Formula, Space group, Case, measured, Functional, Remark, Result
(100) Nb3B2 surface, #127, 12.3 Å film, "bulk Nb3B2 (P4/mbm): band gap = 0 eV (metallic, no gap)", PBE, -, calculated band gap 0.00 eV
NaNbO3, -, "(10-11)-oriented film, about 9 Å thick, with S for the outermost O", -, r2SCAN+D3(BJ)-ATM, -, calculated smallest direct gap 3.255 eV
(100) Mn2FeSn surface, #40, 6.4 Å film, -, PBE, -, spin polarisation near the Fermi level -33.53 %; largest spin moment on one atom 3.365 μB
α-SnSe, #62, "nanosheet, 2 layers", "SnSe (orthorhombic (GeS-type, Pnma)): electron affinity = 4.03 eV ((100) face, photoemission plus optical absorption)", rev-vdW-DF2, -, electron affinity 3.74 eV
α-MoO3, Pnma, -, -, LDA, -, hole mass (harmonic mean over directions) 1.620 m_e
ThGa2, #191, "Y incorporated on the Th sublattice (YTh), 1 in 8", -, PBEsol, -, substitution energy -0.13 eV
AgCuAl, -, "(100)-oriented film, about 8 Å thick, with Ni for the outermost Ag", -, PBE, -, mean distance to the nearest neighbour 2.530 Å; height between the outermost atoms 6.292 Å; distance from a replaced site to the nearest atom of the rest of the film 2.447 Å
SnSiO4, P21/c, "(010) surface, 4.6 Å film", -, RPBE+D3, doubtful: it includes the strain energy of another functional's geometry, surface energy 1.10 J/m2
(001) cubic ScN surface, -, 4.5 Å film, -, PBE, doubtful: it includes the strain energy of another functional's geometry, surface energy 1.13 J/m2
Ge3SSeTe, #156, -, -, LDA, doubtful: it includes the strain energy of another functional's geometry, energy of formation -0.23 eV/atom
(100) Y2O2Te surface, #139, 7.8 Å film, -, PBEsol, -, electron affinity 2.04 eV
karrooite (MgTi2O5), -, -, band gap = 3.4 eV (pseudobrookite), HSE06, -, calculated smallest direct gap 4.477 eV
LaIr2Si2, I4/mmm, "(100) surface, 8.3 Å film", -, PBEsol, doubtful: it includes the strain energy of another functional's geometry, surface energy 1.88 J/m2
Sn3GeO8, Cmmm, "neutral Sn vacancy (site 1 of 2), 24-atom cell", -, r2SCAN, -, net spin moment of the cell 4 μB; largest spin moment on one atom 0.607 μB
LuAuSn, -, "(110) film, about 7 Å thick, with Hg for the outermost Au", -, LDA, -, work function 4.54 eV
Sb2S3, C2/m, "sheet, 1 layer", bulk Sb2S3 (Pnma): band gap = 1.7 eV (0 K), PBE+D3(BJ), -, calculated band gap 1.37 eV
TiSi, #65, "Mo incorporated on the Ti sublattice (MoTi), 1 in 16", -, PBEsol, -, density of states within about 0.4 eV of the Fermi level 0.610 states/eV per atom
ordered NbSe1.75Te0.25, #156, "Sc incorporated on the Nb sublattice (ScNb) (site 4 of 4), 1 in 12", -, PBE, -, density of states within about 0.4 eV of the Fermi level 0.700 states/eV per atom
(11-20) GeSi2C2Sn surface, #156, 5.2 Å film, -, PBEsol, -, surface energy 1.10 J/m2
Ga2AsI, #8, "nanosheet, 2 layers", -, LDA, -, density of states within about 0.2 eV of the Fermi level 0.148 states/eV per atom
(0001) β-Sn3N4 surface, #176, 8.6 Å film, "bulk Sn3N4 (γ, spinel, Fd-3m): band gap = 1.55 eV", PBEsol, doubtful: the gap is so narrow that the bands may be crossed or inverted, calculated band gap 0.07 eV
IrSeTe, #146, "neutral vacant Se site (VSe) (site 2 of 2), 24-atom cell", -, PBE, -, density of states within about 0.4 eV of the Fermi level 0.567 states/eV per atom
(11-20) BeCdZnSe3 surface, #156, 5.9 Å film, -, PBEsol+D3(BJ), doubtful: it includes the strain energy of another functional's geometry, surface energy 0.60 J/m2
ordered Si1.5Ge0.5C, #119, "As incorporated on the Ge sublattice (AsGe), 1 in 5", -, r2SCAN, -, substitution energy -0.19 eV